Computed values

Formula  Symmetry  Case  measured  Method  Remark  Result
MgCrO4  Cmcm  -  a = 5.497, b = 8.368, c = 6.147 Å (diffraction, on the paper's own axes)  PBEsol  -  unit-cell parameter a 5.474 Å; lattice parameter b 8.330 Å; lattice constant c 6.361 Å; mass density 3.212 g/cc; nearest-neighbor distance averaged over all atoms 1.713 Å; shortest Mg–X distance (X in the first shell) 2.068 Å
Ag3In2Sn  P4/mmm  +1.5% uniaxial strain along [100]  -  MACE-MPA-0 (machine-learned potential)  -  average volume per atom 21.7 Å³/atom
LaPt2B  P6222  +1.5% biaxial strain in the (0001) plane  unstrained LaPt2B (P6222): volume 17.38 Å³/atom (diffraction)  PBE  -  average volume per atom 18.1 Å³/atom
Ni2GeSi  P21/m  at 7.5 GPa  -  PW91  -  calculated E_gap 0.00 eV
NbCrSi  P-62m  on the lattice of NbCrGe  -  PBE  -  DOS within ~0.2 eV of EF 0.560 states/eV per atom
cubic GdNiSb  -  -  a = 6.324 Å (powder)  PBEsol  -  mass density 8.928 g/cc; nearest-neighbor distance averaged over all atoms 2.732 Å; unit-cell parameter a 6.310 Å; avg. NN distance at the Gd site (4 neighbors) 2.732 Å
Ga3As2Sb  P2/m  on the lattice of In3As2Sb  -  r2SCAN+D3(BJ)  -  DOS within ~0.4 eV of EF 0.448 states/eV per atom
CsPbBr2I  P4/mmm  -1.6% uniaxial strain along [110]  -  PBEsol  -  strain-induced change in total energy 0.647 meV atom⁻¹; uniaxial normal stress (compression negative) -0.282 GPa
rutile titanium(IV) oxide  P42/mnm  +3% biaxial strain in the (110) plane, other dimensions held  unstrained TiO2 (rutile, P42/mnm): band gap 3.0 eV (direct)  GW (G₀W₀@PBE)  -  calculated E_gap 3.02 eV
TaNb3S8  R3m  -  -  GFN1-xTB (tight binding)  without LO-TO splitting  maximum zone-center phonon frequency (no LO-TO splitting) 349 1/cm
ReCoSi2  P21  -  -  PET-OMat-S (machine-learned potential)  -  formation energy from the elements -0.37 eV per atom
CaCdPb  P-62m  +1% uniaxial strain along [1-100]  -  MACE-MPA-0 (machine-learned potential)  -  strain-induced change in total energy 0.292 meV atom⁻¹; uniaxial normal stress (compression negative) 0.330 GPa